{"formula": "tungstic oxide (WO3)", "sg": "P4/nmm", "xc": "PBEsol", "formation energy [eV per atom]": -2.20, "experiment": "WO3 (P21/c): formation enthalpy -842.9 kJ/mol"}
{"formula": "LaAu", "sg": "Cmcm", "case": "ε_biax = -0.5% in the (001) plane", "xc": "PBEsol", "remark": "without LO-TO splitting", "highest zone-center phonon frequency [cm⁻¹]": 124}
{"formula": "indium oxide fluoride (InOF)", "sg": "Fddd", "case": "[100]–[010] shear strain: +6.75%", "xc": "r2SCAN+rVV10", "lowest optical phonon at the zone centre (negative if imaginary) [cm⁻¹]": -45.07}
{"formula": "cadmium gallium sulfide (CdGa2S4)", "sg": "Fd-3m", "case": "keeping the CdIn2S4 lattice", "xc": "PBEsol", "lowest optical phonon at the zone centre (negative if imaginary) [cm⁻¹]": 62.01, "birefringence (extraordinary less ordinary index)": 0.000}
{"formula": "Mg2GeSnN4", "sg": "Pc", "case": "ε_biax = +2% in the (001) plane", "xc": "HSE06@PBE", "computed band gap [eV]": 2.56}
{"formula": "Ta2MoN3", "sg": "P-6", "xc": "PBEsol", "formation energy [eV per atom]": -1.00}
{"formula": "In2GaAlO6", "sg": "P-6m2", "xc": "SevenNet-0+D3(BJ) (machine-learned potential)", "lowest optical phonon at the zone centre (negative if imaginary) [cm⁻¹]": 83.27}
{"formula": "Lu3CuS3Te2", "sg": "P-62m", "xc": "PBEsol", "volume [Å³ per atom]": 34.9}
{"formula": "lead zirconate titanate 50/50 (Pb2ZrTiO6)", "sg": "Pmm2", "xc": "PBE", "density [g/cm³]": 7.492, "mean distance to the nearest neighbour [Å]": 2.040, "lattice constant a [Å]": 4.025, "lattice constant b [Å]": 7.970, "mean distance from the Pb site to its 12 nearest neighbours [Å]": 2.963}
{"formula": "Li4VCO6", "sg": "C2", "xc": "r2SCAN", "formation energy [eV per atom]": -2.18}
{"formula": "zinc-blende gallium mononitride", "case": "ε_biax = +0.75% in the (001) plane", "xc": "HSE06@PBE", "computed smallest direct gap [eV]": 2.647, "experiment": "unstrained GaN (cubic, F-43m): band gap 3.3 eV"}
{"formula": "Tl6SiGeF14", "sg": "Cmmm", "case": "pressure: 6 GPa", "xc": "LAK", "mean electron effective mass [electron masses]": 0.48}
{"formula": "HfZrTi2Nb2N6", "sg": "P3m1", "case": "-1.2% biaxial strain in the (0001) plane", "xc": "MACE-MPA-0 (machine-learned potential)", "energy relative to the unstrained cell [meV/atom]": 3.640, "mean in-plane stress, positive in tension [GPa]": -4.531}
{"formula": "Pb2TiSnO6", "sg": "P4mm", "case": "-3.6% [001] uniaxial strain", "xc": "LDA", "hole mass (harmonic mean over directions) [m_e]": 0.584, "energy relative to the unstrained cell [meV/atom]": 7.848, "uniaxial stress, positive in tension [GPa]": -5.657}
{"formula": "HfZr2NbO8", "sg": "P-4m2", "case": "+1% uniaxial strain along [100]", "xc": "MACE-MPA-0 (machine-learned potential)", "volume [Å³ per atom]": 11.4}
{"formula": "HfZr2N3", "sg": "P-6m2", "xc": "PET-OMAD-S (machine-learned potential)", "remark": "without LO-TO splitting", "highest zone-center phonon frequency [cm⁻¹]": 635}
{"formula": "Pb4Zr2Sb2O13", "sg": "Imm2", "case": "at 6 GPa", "xc": "r2SCAN", "lattice constant a [Å]": 7.458, "lattice constant b [Å]": 7.468, "lattice constant c [Å]": 10.56, "density [g/cm³]": 8.258, "mean distance to the nearest neighbour [Å]": 2.060, "shortest distance from Zr to its first shell of neighbours [Å]": 2.044}
{"formula": "Al2PSb", "sg": "R3m", "xc": "PBE+D3(BJ)", "remark": "without LO-TO splitting", "highest zone-center phonon frequency [cm⁻¹]": 420}
{"formula": "ordered Hg0.5Zn0.5Te", "sg": "P-4m2", "case": "-3% [001] uniaxial strain", "xc": "PBE", "mean transverse strain [%]": 1.159}
{"formula": "Zr2Ti2NbN5", "sg": "Immm", "case": "+3% biaxial (100) strain at constant perpendicular cell length", "xc": "vdW-DF-cx", "density of states within about 0.2 eV of the Fermi level [states/eV per atom]": 0.414, "energy relative to the unstrained cell [meV/atom]": 37.46, "mean in-plane stress, positive in tension [GPa]": 17.38}
{"formula": "Zr3GeO8", "sg": "Immm", "case": "-2% [010] uniaxial strain", "xc": "PBE", "longest distance from Zr to its first shell of neighbours [Å]": 2.148, "mean transverse strain [%]": 0.252}
{"formula": "Na2Nb4O11", "sg": "C2/m", "xc": "PBE0", "computed smallest direct gap [eV]": 4.971, "experiment": "Na2Nb4O11 (C2/c): band gap 3.6 eV (powder)"}
{"formula": "zinc-blende aluminium antimonide", "xc": "PBEsol", "Poisson's ratio (Hill average)": 0.273, "Vickers hardness (empirical estimate) [GPa]": 4.387, "longitudinal speed of sound in a polycrystal [km/s]": 4.682, "transverse speed of sound in a polycrystal [km/s]": 2.617, "elastic Debye temperature [K]": 281.9, "experiment": "Poisson's ratio 0.26 (polycrystal, 298 K), Knoop hardness 4 GPa, longitudinal speed of sound 4.85 km/s (298 K), transverse speed of sound 2.84 km/s, Debye temperature 292 K (referred to 0 K)"}
{"formula": "Li4AlTaO6", "sg": "Amm2", "case": "+3% biaxial (100) strain at constant perpendicular cell length", "xc": "PBEsol", "hole mass (harmonic mean over directions) [m_e]": 2.148, "mean in-plane stress, positive in tension [GPa]": 4.140}